dicobalt silicide [P6_3/mmc, #194] / DFT (r2SCAN) / electronic density of states near the Fermi level (within about 0.2 eV) 0.750 states/eV per atom
titanium(III) oxyfluoride [R-3m, #166], -0.5% (0001) biaxial strain / AM05 / electronic density of states near the Fermi level (within about 0.2 eV) 0.738 states/eV per atom / spin polarization ratio near the Fermi energy 92.93 % / largest local spin magnetic moment μ_spin 0.915 μB
CoRu6Mo3 [P3m1, #156], -2.25% biaxial strain in (0001), no Poisson relaxation / DFT-PBEsol / electronic density of states near the Fermi level (within about 0.2 eV) 0.966 states/eV per atom / spin polarization ratio near the Fermi energy 1.45 % / largest local spin magnetic moment μ_spin 1.181 μB / ΔE vs. the undeformed cell 33.09 meV/atom / mean in-plane stress (negative in compression) -18.29 GPa
TiHf4CN4 [R3m, #160] / DFT (LDA) / electronic density of states near the Fermi level (within about 0.2 eV) 0.308 states/eV per atom
ZnPd2 [Cmcm, #63], pressure: 8 GPa / DFT-PBE / electronic density of states near the Fermi level (within about 0.2 eV) 0.404 states/eV per atom
Heusler SnFeRu2 / DFT-PBEsol / electronic density of states near the Fermi level (within about 0.2 eV) 0.651 states/eV per atom / Fermi velocity averaged over the Fermi surface 3.441 10⁵ m/s / spin polarization ratio near the Fermi energy 56.58 % / largest local spin magnetic moment μ_spin 3.069 μB; vs experimental value: ordered moment = 3.16 μB (for Fe, at 15 K, by neutron diffraction, on a powder)
InB3N4 [P3m1, #156] / RPBE / electronic density of states near the Fermi level (within about 0.2 eV) 0.139 states/eV per atom
GeSiCSn [Pmm2] / optB86b-vdW / electronic density of states near the Fermi level (within about 0.2 eV) 0.370 states/eV per atom / Fermi velocity averaged over the Fermi surface 7.169 10⁵ m/s
Fe4SrKAs4 [C2/m, #12] / WC / electronic density of states near the Fermi level (within about 0.2 eV) 0.802 states/eV per atom
NiPt3GeSi3 [Pm, #6] / SCAN / electronic density of states near the Fermi level (within about 0.2 eV) 0.266 states/eV per atom
ordered In0.8Al0.2P0.2Sb0.8 [P4mm, #99], pressure: 2 GPa / DFT-PBEsol / electronic density of states near the Fermi level (within about 0.2 eV) 0.434 states/eV per atom
TaNbC2 [P4/mmm] / DFT (r2SCAN) / electronic density of states near the Fermi level (within about 0.2 eV) 0.328 states/eV per atom / Fermi velocity averaged over the Fermi surface 8.856 10⁵ m/s / Hill-averaged shear modulus GH 204.6 GPa / E_VRH 507.4 GPa / elastic constant C11 579.4 GPa / elastic constant C12 229.2 GPa
Ti2WHfSi4 [Pm, #6], +2% (010) biaxial strain / DFT (r2SCAN) / electronic density of states near the Fermi level (within about 0.2 eV) 0.475 states/eV per atom / ΔE vs. the undeformed cell 9.589 meV/atom / mean in-plane stress (negative in compression) 5.086 GPa
β-tin [I4_1/amd, #141], +3% biaxial strain in (001), no Poisson relaxation / TPSS / electronic density of states near the Fermi level (within about 0.2 eV) 0.519 states/eV per atom / Fermi velocity averaged over the Fermi surface 12.34 10⁵ m/s / ΔE vs. the undeformed cell 17.74 meV/atom / mean in-plane stress (negative in compression) 3.133 GPa
ordered Zr0.8Ti0.2N [R-3m, #166], +1% biaxial strain in (0001), no Poisson relaxation / RPBE / electronic density of states near the Fermi level (within about 0.2 eV) 0.353 states/eV per atom
CoRu [R-3m, #166], +1.8% shear deformation between [11-20] and [1-100] / DFT-PBEsol (remark: not the ground state) / electronic density of states near the Fermi level (within about 0.2 eV) 1.379 states/eV per atom / Fermi velocity averaged over the Fermi surface 4.050 10⁵ m/s / spin polarization ratio near the Fermi energy -7.88 % / largest local spin magnetic moment μ_spin 0.916 μB / ΔE vs. the undeformed cell 2.182 meV/atom / tangential stress 3.195 GPa